LDA predicts that AgAu₃ (No. 221) has a volume of 16 Å³ per atom. PBEsol gives InGaSb₂ (No. 156) a volume of 32 Å³ per atom. PET-MAD-S 1.6 (machine-learned potential) gives carobbiite (KF) a volume of 19 Å³ per atom. Measurements on KF (Fm-3m) find a volume of 19.11 Å³/atom (diffraction). MACE-MPA-0 (machine-learned potential) gives Ba2HfZrO6 (P4/mmm) a volume of 15 Å³ per atom. PBEsol predicts that In3PAsSb (C2) has a volume of 29 Å³ per atom. rigid-ion Morse (force field) gives TiSi₂O₆ (No. 5) a volume of 14 Å³ per atom. MACE-MPA-0+D3(BJ) (machine-learned potential) gives MgZnO₂ (No. 26) a volume of 12 Å³ per atom. MACE-MPA-0+D3(BJ) (machine-learned potential) gives Sn₃SiO₈ (No. 71) a volume of 11 Å³ per atom. PBE predicts that Sn₂Si₄C₅Ge (No. 6) has a volume of 14 Å³ per atom. MACE-MPA-0 (machine-learned potential) predicts that MnFe2Ni9 (P-3m1) has a volume of 11 Å³ per atom. EAM (force field) predicts that PtPd (I41/amd) has a volume of 15 Å³ per atom. MACE-MPA-0 (machine-learned potential) predicts that full-Heusler MnNi₂Sb has a volume of 14 Å³ per atom. In the lab, it shows a volume of 13.50 Å³/atom (diffraction). r2SCAN gives NaLaZr2O6 (I-42m) (remark: doubtful) a volume of 14 Å³ per atom. r2SCAN gives Ge₄BiSb₃Te₁₀ (No. 6) (remark: doubtful: the k-mesh, or the interpolation on it, may be too coarse) a volume of 33 Å³ per atom. PBE gives AlGa₂BP₄ (No. 111) a volume of 18 Å³ per atom. MACE-MPA-0 (machine-learned potential) gives TiSiGe (No. 22) a volume of 15 Å³ per atom. PET-MAD-S 1.6 (machine-learned potential) predicts that SrMg₂ Laves phase has a volume of 32 Å³ per atom. Experiment gives SrMg2 (P63/mmc) a volume of 31.40 Å³/atom (diffraction). r2SCAN gives Cs₄BiNbBr₁₂ (No. 166) a volume of 38 Å³ per atom. SevenNet-l3i5 (machine-learned potential) gives In₂O₃ (No. 12) a volume of 14 Å³ per atom. Measurements on In2O3 (R-3c) find a volume of 12.61 Å³/atom (diffraction). PBE+D3(BJ) gives Ti₂Se₃Te (No. 156) a volume of 22 Å³ per atom. PBE gives Ba₂TiRuO₆ (No. 123) a volume of 13 Å³ per atom. r²SCAN+rVV10 gives Cu2CdSnS4 (Fmm2) a volume of 21 Å³ per atom. PBE predicts that K₂PbPCl (No. 65) has a volume of 34 Å³ per atom. PET-OMAD-S (machine-learned potential) predicts that CsKAgSbCl₆ (No. 216) has a volume of 29 Å³ per atom.